Q: What does rVV10 give for triclinic Cd2HgS2Se (space group P1, no. 1)?
A: The polycrystalline longitudinal sound velocity is 3.058 km/s, the transverse sound velocity vt of the polycrystalline aggregate is 1.635 km/s and the θD from elastic constants is 187.7 K.

Q: What does r²SCAN-L give for InSb3STe5 (space group Cm) (remark: doubtful: it includes the strain energy of another functional's geometry)?
A: The ΔEf is -0.20 eV per atom.

Q: What does LDA give for tetragonal Cs2ZnF5 (space group P4/mmm, no. 123) (+2% biaxial strain in the (001) plane)?
A: The energy difference ΔE with respect to the unstrained lattice is 1.828 meV atom⁻¹ and the average of the two in-plane principal stresses (tension taken as positive) is 0.789 GPa.

Q: What does PBEsol give for tetragonal Ti3PtCo2 (space group P4/mmm, no. 123)?
A: The elastic stiffness c13 is 164.3 GPa, the elastic stiffness c33 is 290.3 GPa, the elastic stiffness c44 is 65.66 GPa, the maximum local spin moment is 0.460 Bohr magnetons, the ν (Hill average) is 0.362 and the polycrystalline longitudinal sound velocity is 5.411 km/s.

Q: What does r2SCAN give for Mn2FeB2 (space group Cmmm)?
A: The ρ_calc is 6.865 g/cm3, the mean nearest-neighbor separation is 2.008 Å, the lattice parameter a is 2.926 Å, the lattice constant b is 10.66 Å, the c lattice constant is 2.905 Å and the average of the 2 shortest interatomic distances from the Fe site is 2.169 Å.

Q: What does PBEsol give for triclinic Cu2Hg2In2Te3S3 (space group P1, no. 1)?
A: The ΔEf is -0.27 eV per atom.

Task: estimate the HISS result for orthorhombic LaAlSe2 (space group Pmn21, no. 31).
Answer: cell volume per atom 24.3 Å3/atom

Task: estimate the PET-MAD-S 1.6 (machine-learned potential) result for tetragonal Mg4HfAg (space group P4/mmm, no. 123).
Answer: lowest optical-branch frequency at the BZ center (negative for an imaginary mode) 56.98 1/cm

Q: What does SevenNet-l3i5 (machine-learned potential) give for orthorhombic YTaO4 (space group Cmc21, no. 36)?
A: The GH is 63.50 GPa, the Young's modulus (Voigt–Reuss–Hill average) is 158.6 GPa, the ν (Hill average) is 0.249, the polycrystalline longitudinal sound velocity is 5.297 km/s, the transverse sound velocity vt of the polycrystalline aggregate is 3.062 km/s and the θD from elastic constants is 423.5 K.
Measurements on YTaO4 (P2/c) find a Young's modulus of 182 GPa (film, nanoindentation).

Task: estimate the HSEsol result for orthorhombic Al3AsSb2 (space group Pmm2, no. 25).
Answer: calculated electronic band gap 1.20 eV

Task: estimate the AM05 result for orthorhombic Li4CuNCl2 (space group Immm, no. 71).
Answer: calculated electronic band gap 1.14 eV

Q: What does HSE06 give for tetragonal SrZn3Si (space group I4mm, no. 107)?
A: The ΔEf is -0.29 eV per atom.

Q: What does BEEF-vdW give for tetragonal Hf6MoWCo4 (space group I4/mmm, no. 139)?
A: The cell volume per atom is 16.7 Å3/atom.

Task: estimate the r2SCAN result for Ba2Sc2O5 (space group P4/mmm).
Answer: calculated minimum direct band gap 1.908 eV

Q: What does SG4 give for tetragonal CdY2Ag (space group P4/mmm, no. 123)?
A: The electronic DOS in a window of about ±0.2 eV centered on the Fermi energy is 0.973 states/eV per atom and the average Fermi velocity is 2.868 10⁵ m/s.

Task: estimate the PBEsol result for PtCu2In (space group P4/mmm).
Answer: electron-phonon resistivity at 300 K 9.2 micro-ohm cm

Task: estimate the HSE06 result for tetragonal YAgO (space group P4/nmm, no. 129).
Answer: calculated electronic band gap 0.00 eV

Q: What does OFR2 give for monoclinic GaAl5Sb5As (space group Cm, no. 8)?
A: The cell volume per atom is 27.9 Å3/atom.

Task: estimate the HSE06 result for L12 FePt3 (space group Pm-3m) (remark: not the ground state).
Answer: magnetic moment per atom 1.33 μB/atom
Measurements on FePt3 (disordered, Fm-3m) find a saturation moment per atom of 1 μB (disordered by plastic deformation, 24.9 at.% Fe).

Q: What does r²SCAN+D3(BJ)-ATM give for Lu3ScZn2In2 (space group I4mm)?
A: The electronic DOS in a window of about ±0.4 eV centered on the Fermi energy is 0.556 states/eV per atom and the energy relative to the composition-weighted average of Sc2ZnIn and Lu2ZnIn in their P4/mmm forms is 3.697 meV atom⁻¹.

Task: estimate the HSE06 result for LaBi2Sb (space group C2/m).
Answer: electronic DOS in a window of about ±0.4 eV centered on the Fermi energy 0.469 states/eV per atom

Q: What does LDA give for tetragonal Ga3PSb2 (space group I-4m2, no. 119)?
A: The cell volume per atom is 24.9 Å3/atom.

Task: estimate the r2SCAN result for Fe2Ni2Ga (space group R-3m) (remark: without LO-TO splitting).
Answer: highest Γ-point phonon frequency 261 1/cm

Q: What does r2SCAN give for rhombohedral VCr3S6 (space group R-3, no. 148) (remark: not the ground state)?
A: The magnetic moment per atom is 1.10 μB/atom.
As measured, V0.25Cr0.75S1.5 (alloy, R-3) has a saturation moment per atom of 0.092 μB (5 K, SQUID).

Q: What does PBEsol give for palmierite-type Ba3Nb2O8 (-1.6% biaxial strain in the (0001) plane)?
A: The calculated minimum direct band gap is 4.763 eV.

Task: estimate the r²SCAN+D3(BJ) result for rhombohedral InS (space group R3m, no. 160) (-2.4% biaxial strain in the (0001) plane).
Answer: energy difference ΔE with respect to the unstrained lattice 10.35 meV atom⁻¹ and average of the two in-plane principal stresses (tension taken as positive) -2.666 GPa

Task: estimate the TM result for tetragonal AgZn2AlS4 (space group I-42m, no. 121).
Answer: conduction-band effective mass 0.21 m0

Q: What does LDA (VWN) give for tetragonal Cd3Au2Zn (space group P4/mmm, no. 123)?
A: The electronic DOS in a window of about ±0.2 eV centered on the Fermi energy is 0.283 states/eV per atom.

Q: What does LDA give for tetragonal Ta2WNi (space group P4/mmm, no. 123)?
A: The lowest optical-branch frequency at the BZ center (negative for an imaginary mode) is 97.82 1/cm.

Q: What does r2SCAN give for In3GaSb4 (space group P-4m2)?
A: The lattice parameter a is 4.557 Å, the c lattice constant is 12.94 Å, the ρ_calc is 5.569 g/cm3 and the mean nearest-neighbor separation is 2.779 Å.

Q: What does PBEsol+D3 give for AgAuCuSbSe4 (space group I-4)?
A: The electronic DOS in a window of about ±0.4 eV centered on the Fermi energy is 0.423 states/eV per atom.

Task: estimate the SevenNet-l3i5 (machine-learned potential) result for trigonal YScCu2Ge2 (space group P3m1, no. 156) (on the lattice of YScAu2Ge2) (remark: without LO-TO splitting).
Answer: highest Γ-point phonon frequency 162 1/cm